Calculated properties

tetragonal scheelite BiVO4 [I41/a], -2% biaxial strain in the (001) plane | SG4 | volume 12 Å³/atom [observed: unstrained BiVO4 (Pbcn): volume = 13.44 Å³/atom (diffraction)]